Calculated properties

DFT (r2SCAN) gives NiSi$_{2}$P$_{3}$ (Cm) a magnetic moment of 0.00 μB per atom. r2SCAN with spin-orbit coupling gives PbTeI$_{6}$ (R3) a spin splitting at the valence edge in r2SCAN of 132 meV, a spin splitting at the conduction edge in r2SCAN of 34 meV, a Rashba coefficient of the conduction edge in r2SCAN of 0.17 eV Å, a share of the conduction edge's spins on one axis in r2SCAN of 78 % and an overall share of the conduction edge's spins on one axis in r2SCAN of 43 %. DFT (r2SCAN) gives GaHgF$_{4}$ (P2/m) a density of 5.91 g/cm³, an energy above competing phases of 30 meV/atom and a cohesive energy of 3.49 eV/atom. DFT (r2SCAN) gives BaTeO$_{3}$ (Ama2) a ratio of the heavier carrier's mean mass to the lighter one's of 1.20. hybrid DFT (HSE06) gives CuAu-ordered AlCuSe$_{2}$ a volume of 21.9 Å³ per atom. As measured, AlCuSe2 (I-42d) has a volume of 21.54 Å³/atom (diffraction). r2SCAN+rVV10 predicts that In2SCl3 (R-3m) has a density of 3.91 g/cm³, an energy above competing phases of 111 meV/atom and a cohesive energy of 3.15 eV/atom. DFT (r2SCAN) gives InBiLi$_{2}$S$_{4}$ (P2/c) a density of 4.77 g/cm³, an energy above competing phases of 53 meV/atom and a cohesive energy of 3.40 eV/atom. r2SCAN+rVV10 predicts that AlGaK$_{2}$Si$_{2}$ (P-4m2) has a density of 2.62 g/cm³, a cohesive energy of 3.16 eV/atom and a states at Fermi level of 0.17 per eV per atom. r2SCAN+rVV10 predicts that Pd3H2 (P-3m1) has a magnetic moment of 0.00 μB per atom. time-dependent LDA gives Ir$_{2}$Tc (Cmcm) a main peak of electron energy loss by TDDFT of 31.6 eV. hybrid DFT (HSE06) predicts that Sr$_{2}$H$_{2}$IBr (P4mm) has a computed band gap of 4.46 eV. a calculation of effective masses (r2SCAN on HSE06's structure, without spin-orbit coupling) predicts that Ca$_{3}$GeN$_{3}$ (R-3) has a hole mass in the lightest direction of 0.69 mₑ, a hole mass in the heaviest direction of 3.32 mₑ, a holes' distance to the next band at their edge of 1.13 eV, an electrons' least distance to the next band, among the states near their edge of 2.09 eV and a holes' least distance to the next band, among the states near their edge of 0.94 eV. r2SCAN+rVV10 predicts that 1T-NbSe$_{2}$ (P-3m1) has a width of the hyperbolic range of photon energy of 0.02 eV, a chroma C* of 15, a lightness L* of 63, a redness a* of 10, a yellowness b* of 12 and a least plasma energy over polarisations of 2.45 eV. r2SCAN with independent particles and HSE06's gap, where absorption reaches 1 per μm gives B4P4N4Se3 (C2/m) (remark: by direct transitions alone, 0.28 eV above the indirect gap) a photon energy at which absorption reaches 1 per μm of 3.07 eV. DFT (PBEsol) predicts that Ga$_{2}$Cu$_{2}$Ca (I4/mmm) has a density of 5.93 g/cm³ and a states at Fermi level of 0.44 per eV per atom. DFT (r2SCAN) gives LiPSe2 (Pm) a density of 3.91 g/cm³ and a cohesive energy of 3.08 eV/atom. a learned potential, on a structure that the potential relaxed and DFT didn't predicts that Al$_{4}$Ga$_{2}$Mg$_{3}$ (P-62m) has a volume by a learned potential, on a structure that it relaxed and DFT didn't of 18.79 Å³ per atom, a formation energy by a learned potential, on a structure that it relaxed and DFT didn't of -0.059 eV per atom and an energy above rivals by a learned potential, on a structure that it relaxed and DFT didn't of 18 meV per atom. DFT (r2SCAN) gives Ta$_{2}$P (Pnnm) a redness a* less yellowness b* of -1. r2SCAN+D4 gives MoTaSe$_{3}$Br (P3m1) (remark: or more) an electron mass in the heaviest direction of 50 mₑ and a hole mass in the heaviest direction of 50 mₑ. DFT (r2SCAN) gives Pt$_{3}$Lu$_{4}$ (P4/mmm) a width of the hyperbolic range of photon energy of 0.00 eV, a chroma C* of 25, a lightness L* of 83, a redness a* of -7, a yellowness b* of 25 and a least plasma energy over polarisations of 4.58 eV. DFT (r2SCAN) gives Zn$_{2}$K$_{6}$O$_{5}$ (I-42m) a formation energy of -1.31 eV per atom. r2SCAN+rVV10 with independent particles and HSE06's gap, where absorption reaches 1 per μm predicts that Sn$_{3}$F$_{8}$ (P2$_{1}$/c) (remark: by direct transitions alone, 0.20 eV above the indirect gap) has a photon energy at which absorption reaches 1 per μm of 4.70 eV. r2SCAN+rVV10 gives SnKBr$_{2}$F (Imm2) a density of 4.03 g/cm³, an energy above competing phases of 51 meV/atom and a cohesive energy of 3.40 eV/atom. r2SCAN+rVV10 gives TlCuThTe3 (Cmcm) a static dielectric constant of 20.4. DFT (r2SCAN) gives NaIF$_{4}$ (I4/mcm) a magnetic moment of 0.00 μB per atom. DFT (r2SCAN) predicts that A15 SnMo$_{3}$ has a formation energy of 0.06 eV per atom. strained cells' levels (r2SCAN, without spin-orbit coupling) predicts that Ge$_{2}$TeSe (R3m) (temperature: 600, bands: hse06, carriers: holes, doping: 19) has a holes' deformation potential of 3.9 eV. DFT (r2SCAN) predicts that ZnBr$_{2}$ (I-42d) has a volume of 30.4 Å³ per atom. When ZnBr2 (I41/acd) is measured, the volume is 29.42 Å³/atom (diffraction). DD-r2SCANH with spin-orbit coupling gives NbTi$_{2}$O$_{2}$N$_{3}$ (C2/m) a computed band gap of 2.07 eV. DFT (r2SCAN) predicts that ZnNiLiSi (F-43m) has a density of 5.67 g/cm³, an energy above competing phases of 134 meV/atom, a cohesive energy of 3.33 eV/atom and a states at Fermi level of 0.28 per eV per atom. DFT (r2SCAN) predicts that ZrSrN$_{2}$ (P4/nmm) has a density-of-states mass of the electrons of 1.09 mₑ, an electron mass in the lightest direction of 0.25 mₑ, an electrons' distance to the next band at their edge of 0.93 eV, a density-of-states mass of the holes of 1.83 mₑ, a hole mass in the lightest direction of 0.48 mₑ and a hole mass in the heaviest direction of 4.82 mₑ. hybrid DFT (HSE06) predicts that WO$_{3}$ (P6$_{3}$) has a computed least direct gap of 3.71 eV. Experiment gives WO3 (P21/c) a smallest direct gap of 3.5 eV (direct optical gap, photoelectrochemical).